Computed values

r²SCAN predicts that NaNi<sub>3</sub>ScO<sub>5</sub> (P2/m, No. 10) has an enthalpy of formation of -1.92 eV atom⁻¹.
r²SCAN predicts that ScPtCu (P-62m, No. 189) has an enthalpy of formation of -0.80 eV atom⁻¹.
r²SCAN+rVV10 predicts that PbPtSe (Pca21) has an enthalpy of formation of -0.45 eV atom⁻¹.
Experiment gives MoSi2 (I4/mmm) a formation enthalpy of -132 kJ/mol (298 K, Knudsen effusion). r²SCAN predicts that α-molybdenum disilicide has an enthalpy of formation of -0.47 eV atom⁻¹.
r²SCANh gives LiMgP (P6<sub>3</sub>mc, No. 186) an enthalpy of formation of -0.82 eV atom⁻¹.
GGA-PBE predicts that Nb<sub>4</sub>N<sub>3</sub> (Pm-3m, No. 221) has an enthalpy of formation of -0.96 eV atom⁻¹.
r²SCAN+rVV10 gives K3BN2 (I4/mmm) an enthalpy of formation of -0.55 eV atom⁻¹.
r²SCAN+rVV10 predicts that Tl2Ag2TeS (Pmc21) has an enthalpy of formation of -0.24 eV atom⁻¹.
r²SCAN+U predicts that β-nickel(II) pyrophosphate has an enthalpy of formation of -2.09 eV atom⁻¹.
r²SCAN+rVV10 predicts that MgMnGe (P4/nmm, No. 129) has an enthalpy of formation of -0.31 eV atom⁻¹.
GGA-PBE gives Cs<sub>3</sub>MnCl<sub>5</sub> (I4/mcm, No. 140) an enthalpy of formation of -1.77 eV atom⁻¹.
r²SCAN gives Zn<sub>2</sub>Be<sub>3</sub>Si<sub>5</sub>N<sub>10</sub> (P1, No. 1) an enthalpy of formation of -1.18 eV atom⁻¹.
r²SCAN gives Y<sub>2</sub>Mn<sub>3</sub>Ru (R-3m, No. 166) an enthalpy of formation of -0.19 eV atom⁻¹.
r²SCAN predicts that MgVO<sub>3</sub> (R-3, No. 148) has an enthalpy of formation of -2.79 eV atom⁻¹.
r²SCAN gives NaPr<sub>2</sub>RuO<sub>6</sub> (P2<sub>1</sub>/c, No. 14) an enthalpy of formation of -2.60 eV atom⁻¹.
r²SCAN gives LiOsO2F2 (P21212) an enthalpy of formation of -1.99 eV atom⁻¹.